DFT results

Q: What does PET-OMat-S (machine-learned potential) give for NbN (niobium nitride) in P63mc?
A: The total energy with respect to the NaCl-type structure is 179.5 meV per atom.

Q: What does PBE give for Sc2La in Fd-3m?
A: The lowest optical phonon frequency at Γ (imaginary shown as negative) is -122.4 cm^-1.

Task: estimate the r2SCAN result for orthorhombic CoMnSi in Pnma.
Answer: electronic density of states near the Fermi level (within about 0.4 eV) 0.296 states/eV per atom, DOS spin polarization near E_F -11.50 % and maximum local spin moment 3.490 Bohr magnetons
Experimentally, CoMnSi (Pnma) has an ordered moment of 2.2 μB (powder, for Mn, neutron diffraction).

Task: estimate the PBE result for Co3Pd5Ni2 in P3m1 (at 5 GPa).
Answer: ΔV/V -2.590 %

Task: estimate the LDA result for SnPbSbF in Amm2 (remark: doubtful; without LO-TO splitting).
Answer: top zone-centre optical mode 134 cm^-1

Q: What does LDA give for Ga3InSb3As in Cm?
A: The average volume per atom is 28 A^3/atom.

Q: What does PBE give for LaLuO3 in P3m1 (+2.4% biaxial strain in the (0001) plane, other dimensions held)?
A: The lowest optical phonon frequency at Γ (imaginary shown as negative) is 87.47 cm^-1.

Task: estimate the HSE06@PBE result for ZnBaAsF in P4/nmm (-2.4% uniaxial strain along [100]).
Answer: calculated smallest direct gap 0.918 eV

Task: estimate the PBE result for CdHgSeTe in R3m (+2% biaxial strain in the (0001) plane).
Answer: out-of-plane strain ε_⊥ for the (0001) orientation -1.526 %

Q: What does PBE give for CuInC2O6 in R-3?
A: The calculated band gap is 0.2 eV.

Q: What does PBEsol give for AlSb (aluminum antimonide) in F-43m (+4.5% biaxial strain in the (111) plane)?
A: The lowest optical phonon frequency at Γ (imaginary shown as negative) is 281.1 cm^-1.

Task: estimate the PBE+D3(BJ) result for K2Na2OBr2 in I4/mmm.
Answer: average volume per atom 28 A^3/atom

Task: estimate the r²SCAN+D3(BJ) result for nevskite (bismuth monoselenide) (+1% biaxial strain in the (0001) plane, other dimensions held).
Answer: E_strain 1.910 meV per atom and ⟨σ_∥⟩ (tension positive) 1.052 GPa

Task: estimate the PBEsol result for Cu4ScY3 in Im-3m (+3% biaxial strain in the (001) plane).
Answer: average volume per atom 20 A^3/atom

Task: estimate the mBJ result for GeC5Si2 in Cm (+1% uniaxial strain along [100]).
Answer: calculated smallest direct gap 2.463 eV

Q: What does PET-MAD-S 1.6 (machine-learned potential) give for SnAgSc2N4 in P-6m2?
A: The lowest optical phonon frequency at Γ (imaginary shown as negative) is 89.32 cm^-1.

Q: What does EAM (force field) give for TiAgAl2 in P4/mmm (at 6 GPa) (remark: doubtful: it relaxed to a cell whose proportions differ from the given one's by over 8%)?
A: The lowest optical phonon frequency at Γ (imaginary shown as negative) is 137.0 cm^-1.

Task: estimate the PBEsol result for NiCoLi2O4 in I-4m2.
Answer: electronic density of states near the Fermi level (within about 0.4 eV) 0.539 states/eV per atom, DOS spin polarization near E_F -31.01 % and ΔE relative to Imma (form 1) 71.86 meV per atom

Task: estimate the PBEsol result for CuCdPdEu in F-43m.
Answer: length of lattice vector a 6.741 Å, density ρ 9.418 g/cm³ and ⟨d_NN⟩ 2.919 Å

Q: What does PBE0 give for AlInPAs in Pmm2 (+2.4% biaxial strain in the (001) plane, other dimensions held)?
A: The calculated smallest direct gap is 1.969 eV.

Task: estimate the PBE result for rock-salt zirconium carbide in Fm-3m.
Answer: density ρ 6.572 g/cm³, ⟨d_NN⟩ 2.354 Å, length of lattice vector a 4.708 Å and average Zr-site bond length (6 nearest neighbors) 2.354 Å
In experiments on it, the density is 6.7 g/cm³ (theoretical density) and a = 4.689 Å (NaCl type).

Task: estimate the PBEsol result for FeB-type titanium monosilicide (+1.5% biaxial strain in the (010) plane).
Answer: electronic density of states near the Fermi level (within about 0.2 eV) 0.337 states/eV per atom, E_strain 5.611 meV per atom and ⟨σ_∥⟩ (tension positive) 4.086 GPa

Q: What does r2SCAN give for VTa3 in Cmmm (on the lattice of Ta3Nb)?
A: The calculated band gap is 0.0 eV.

Task: estimate the PBE result for α-germanium telluride in R3m (-2.4% biaxial strain in the (10-10) plane, other dimensions held).
Answer: lowest optical phonon frequency at Γ (imaginary shown as negative) 100.8 cm^-1

Task: estimate the PBEsol result for CuPt-ordered AlGaAs2 in R3m.
Answer: average volume per atom 23 A^3/atom

Q: What does r²SCAN+D4 give for SbInSeTe2 in R3m?
A: The calculated band gap is 0.2 eV.

Task: estimate the PBE result for CdBeSeTe in P3m1.
Answer: enthalpy of formation -0.4 eV/atom

Task: estimate the PBE result for Al7Pt4Ir in P2/m.
Answer: average volume per atom 17 A^3/atom

Q: What does HSE06 give for GaAl2As3 in P3m1 (+2.4% biaxial strain in the (0001) plane, other dimensions held)?
A: The calculated band gap is 1.5 eV.

Task: estimate the PBEsol result for CuAu-ordered Ga2PAs (+0.5% uniaxial strain along [001]).
Answer: E_strain 0.117 meV per atom and σ (uniaxial, tension positive) 0.445 GPa

Q: What does PBE+D3(BJ) give for LiNaH2 in P4/mmm?
A: The hole effective mass m_h* harmonically averaged over directions is 0.665 m_0.

Q: What does PBEsol give for Ni3Co3Cu2 in P4mm?
A: The average volume per atom is 11 A^3/atom.